InAlN2 (space group P3m1), -0.75% uniaxial strain along [0001] | DFT (PBEsol) (remark: doubtful) | direction-averaged optical dielectric constant: 6.328
tetragonal AgGaS2 | r2SCAN meta-GGA | direction-averaged optical dielectric constant: 6.441 | long-wavelength index of refraction (isotropic average): 2.538; vs experiment: electronic permittivity 5.7 (optical reflectivity), refractive index 2.4 (chalcopyrite, mid-infrared)
B1 CaSe | DFT (PBE) | direction-averaged optical dielectric constant: 5.623 | long-wavelength index of refraction (isotropic average): 2.371 | n_e − n_o: 0.000; vs experiment: electronic permittivity 5.1 (rock-salt), refractive index 2.274 (B1, at 589 nm)
gamma-Si3N4 | PBE+D3(BJ) | direction-averaged optical dielectric constant: 5.242 | long-wavelength index of refraction (isotropic average): 2.289 | n_e − n_o: 0.000; vs experiment: Si3N4 (amorphous): electronic permittivity 3.8; Si3N4 (phase not stated): refractive index 2 (at 500 nm)
hexagonal La2O3 (space group P-3m1), ε_biax = -3% in the (0001) plane | DFT (PBE) | direction-averaged optical dielectric constant: 4.769; vs experiment: unstrained La2O3 (P-3m1): electronic permittivity 4 (from refractive index squared)
zinc-blende ZnS (space group F-43m) | r2SCAN meta-GGA | direction-averaged optical dielectric constant: 5.431 | long-wavelength index of refraction (isotropic average): 2.330 | n_e − n_o: 0.000; vs experiment: electronic permittivity 5.13, refractive index 2.35 (cubic, at 633 nm, bulk, mean index); ZnS (wurtzite, P63mc): size of the birefringence 0.02
CdZnS2 (space group P3m1), +1% uniaxial strain along [0001] | DFT (PBEsol) (remark: doubtful) | direction-averaged optical dielectric constant: 6.212 | long-wavelength index of refraction (isotropic average): 2.492
Mo2Se3Te (space group P3m1), +1.5% biaxial strain in the (0001) plane | PBE+D3(BJ) (remark: doubtful) | direction-averaged optical dielectric constant: 15.74 | long-wavelength index of refraction (isotropic average): 3.967
Cd4S3Se (space group Pm) | DFT (PBEsol) (remark: doubtful) | direction-averaged optical dielectric constant: 6.646 | long-wavelength index of refraction (isotropic average): 2.578; vs experiment: CdSe0.25S0.75 (alloy, P63mc): refractive index 2.32 (film, transmission)
alpha-Li3N, ε_biax = +1% in the (0001) plane | DFT (PBEsol) (remark: doubtful) | direction-averaged optical dielectric constant: 5.932 | long-wavelength index of refraction (isotropic average): 2.436; vs experiment: unstrained Li3N (P6/mmm): refractive index 2.12 (at 589 nm, only one index listed)
AlSb (space group F-43m), ε_biax = +3% in the (001) plane | DFT-LDA (remark: doubtful) | direction-averaged optical dielectric constant: 12.39; vs experiment: unstrained AlSb (cubic, F-43m): electronic permittivity 10.2
BaS2 (space group I4/mmm) | DFT-LDA (remark: doubtful) | direction-averaged optical dielectric constant: 5.209 | long-wavelength index of refraction (isotropic average): 2.282
half-Heusler HfNiSi, ε_biax = -1.5% in the (001) plane | DFT (PBEsol) (remark: doubtful) | direction-averaged optical dielectric constant: 19.62 | long-wavelength index of refraction (isotropic average): 4.430
tetragonal BaTiO3, ε_biax = -0.75% in the (001) plane | DFT (PBEsol) | direction-averaged optical dielectric constant: 6.185 | long-wavelength index of refraction (isotropic average): 2.487 | n_e − n_o: -0.160; vs experiment: unstrained BaTiO3 (P4mm): electronic permittivity 5.76 (approximate, square of visible refractive index 2.4), refractive index 2.4 (average index), size of the birefringence 0.064 (single crystal, at 600 nm)
CdZn3Te4 (space group P3m1) | DFT (PBEsol) (remark: doubtful) | direction-averaged optical dielectric constant: 8.996 | long-wavelength index of refraction (isotropic average): 2.999
Cu2GaAlO4 (space group P2/m), on the lattice of Cu2InAlO4 | DFT (PBE) (remark: doubtful) | direction-averaged optical dielectric constant: 5.482
CuAu-ordered GaAlAs2 (space group P-4m2) | DFT (PBEsol) (remark: doubtful) | direction-averaged optical dielectric constant: 11.62
K2PdC2 (space group P-3m1), -2.25% biaxial strain in (10-10), no Poisson relaxation | DFT (PBEsol) (remark: doubtful) | direction-averaged optical dielectric constant: 6.304 | long-wavelength index of refraction (isotropic average): 2.511
hexagonal CdS | DFT (PBEsol) (remark: doubtful) | direction-averaged optical dielectric constant: 6.264 | long-wavelength index of refraction (isotropic average): 2.503; vs experiment: electronic permittivity 5.24, refractive index 2.6 (single crystal, at luminescence light)
Ga2BP3 (space group Imm2), -1.5% biaxial strain in the (001) plane | DFT (PBEsol) (remark: doubtful) | direction-averaged optical dielectric constant: 10.86 | long-wavelength index of refraction (isotropic average): 3.295
C (space group Fd-3m) | PBE+D4 | direction-averaged optical dielectric constant: 5.831 | long-wavelength index of refraction (isotropic average): 2.415 | n_e − n_o: 0.000; vs experiment: electronic permittivity 5.5 (diamond, 300 K), refractive index 2.417 (diamond, average index); C (graphite, P63/mmc): size of the birefringence 0.5 (single crystal)
rock-salt SrO | DFT (PBEsol) | direction-averaged optical dielectric constant: 3.886 | long-wavelength index of refraction (isotropic average): 1.971 | n_e − n_o: 0.000; vs experiment: electronic permittivity 3.2 (rock-salt), refractive index 1.871 (at 589 nm)
CsCu2Br3 (space group Cmcm), external pressure of 1 GPa | DFT (PBEsol) | direction-averaged optical dielectric constant: 4.304 | long-wavelength index of refraction (isotropic average): 2.075 | minimum optical phonon frequency ω_min at the Γ point (imaginary modes negative): -38.47 cm^-1
K2TaBiO6 (space group Fm-3m) | r2SCAN+D3(BJ)-ATM (remark: doubtful) | direction-averaged optical dielectric constant: 5.080 | long-wavelength index of refraction (isotropic average): 2.254